C5H4CdN2O5 (P21/c): theory against experiment

Volume: measured: 9.79 Å³/atom (295 K, diffraction) | calculated: r²SCAN+rVV10 9.36 Å³/atom